compound & symmetry & method & calculated band gap [eV] & measured \\
\hline
Mg$_2$VCl$_6$ & C2/m & r2SCAN+U+rVV10 & 3.6 & - \\
HfZrN$_2$ & R-3m & r²SCAN & 0.0 & - \\
NbSbO$_5$ & C2/c & HSE & 3.8 & - \\
CdAl4Sb4S & R3m & r2SCAN+rVV10 & 1.0 & - \\
Ti$_2$V$_4$O$_9$ & P-3c1 & HSE & 1.8 & - \\
Zr$_2$Zn$_2$Al & Cmmm & r²SCAN & 0.0 & - \\
LiCuIn$_2$Se$_4$ & I-4 & TASK & 1.4 & LiCuIn2Se4 (alloy, I-42d): band gap 1.5 eV \\
ilmenite-type ZnSiO$_3$ & - & HSE & 6.0 & - \\
trigonal LiNbO$_3$ & - & HSE & 5.1 & band gap 4.19 eV (ultraviolet reflectivity) \\
Ba5Y2Al2ZrO13 & P63/mmc & HSE & 3.9 & - \\
LiNiSnO$_4$ & Imma & r2SCAN+U & 0.5 & - \\
γ′-Ni3Al & Pm-3m & revTPSS & 0.0 & band gap 0 eV (Cu3Au type, a metal, no gap) \\